{"compound": "GaSe", "system": "sheet", "method": "HSE06", "theoretical smallest valence-to-conduction band gap at the same k-point [eV]": 2.778}
{"compound": "C3Si5", "space_group": "P3m1, No. 156", "method": "r2SCAN", "mass density [g/cc]": 3.003, "mean distance to the closest neighbouring atom [Å]": 1.901, "a-axis lattice constant [Å]": 3.188, "c [Å]": 11.08, "average nearest-neighbor distance at the 4-coordinate C site [Å]": 1.926}
{"compound": "half-Heusler FeVSb", "method": "r2SCAN", "remark": "without LO-TO splitting", "highest phonon wavenumber at q = 0 (without LO–TO splitting) [cm^-1]": 281}
{"compound": "PbBaH6", "space_group": "R-3m, No. 166", "system": "at a pressure of 8 GPa", "method": "PBEsol", "atomic volume [Å³/atom]": 11.1}
{"compound": "NiAs-type MoN", "system": "(0001) in-plane biaxial strain of +1%", "method": "PBE+rVV10L", "atomic volume [Å³/atom]": 10.1, "expt.": "unstrained MoN (P63mc): volume 10.01 Å³/atom (diffraction)"}
{"compound": "ordered Sn0.25Si0.75C", "space_group": "P-43m, No. 215", "system": "under uniaxial strain of -1.6% in the [111] direction", "method": "PBE", "hole effective mass m_h* harmonically averaged over directions [m₀]": 0.637, "strain energy per atom [meV atom⁻¹]": 4.039, "uniaxial stress (+ tensile, − compressive) [GPa]": -6.859}
{"compound": "Ga2SiTe", "space_group": "P3m1, No. 156", "system": "(0001) in-plane biaxial strain of -1%", "method": "PBE+D3(BJ)", "strain energy per atom [meV atom⁻¹]": 2.451, "direction-averaged in-plane stress σ_ip (positive for tension) [GPa]": -1.481}
{"compound": "Ni8CO", "space_group": "P4/mmm", "system": "spins ferromagnetic", "method": "PBEsol", "a-axis lattice constant [Å]": 3.700, "c [Å]": 7.383, "mass density [g/cc]": 8.176, "mean distance to the closest neighbouring atom [Å]": 1.979}
{"compound": "Ta2TiC3", "space_group": "C2/m", "method": "PBEsol", "density of states within about 0.4 eV of the Fermi energy [states/eV per atom]": 0.300}
{"compound": "Zr2SrBaO6", "space_group": "Amm2, No. 38", "method": "rigid-ion Morse (force field)", "remark": "doubtful", "G_VRH [GPa]": 101.7, "Hill-averaged Young's modulus [GPa]": 256.9, "Poisson's ratio ν_H in the Hill approximation": 0.263, "longitudinal wave velocity of the polycrystalline aggregate [km/s]": 7.428, "aggregate shear-wave velocity V_S [km/s]": 4.211, "θ_D^el [K]": 570.6}
{"compound": "CaF2", "space_group": "Fm-3m, No. 225", "system": "uniaxial ε_[110] = +1.5%, ε_⊥ = 0", "method": "GW (G0W0 from PBE)", "theoretical electronic band gap [eV]": 10.41, "expt.": "unstrained CaF2 (fluorite, Fm-3m): band gap 12.11 eV (298 K)"}
{"compound": "KRbBrI", "space_group": "P4/mmm, No. 123", "system": "(001) in-plane biaxial strain of +3.6%", "method": "PBE0", "theoretical smallest valence-to-conduction band gap at the same k-point [eV]": 5.573}
{"compound": "W2CO", "space_group": "P-6m2", "method": "WC", "density of states within about 0.2 eV of the Fermi energy [states/eV per atom]": 0.507, "mean magnitude of the group velocity on the Fermi surface [10⁵ m/s]": 5.326}
{"compound": "KLiH2O2", "space_group": "P-4m2", "method": "PBEsol", "formation energy [eV atom⁻¹]": -1.27}
{"compound": "VNBr", "space_group": "P-3m1", "system": "on the lattice of TaNBr", "method": "PBE", "total magnetic moment per atom [Bohr magnetons per atom]": 0.19}
{"compound": "TiEuO3", "space_group": "Pm-3m, No. 221", "system": "under uniaxial strain of +1% in the [110] direction", "method": "PBE", "remark": "doubtful", "density of states within about 0.2 eV of the Fermi energy [states/eV per atom]": 0.782, "spin polarization near the Fermi level [%]": 73.70}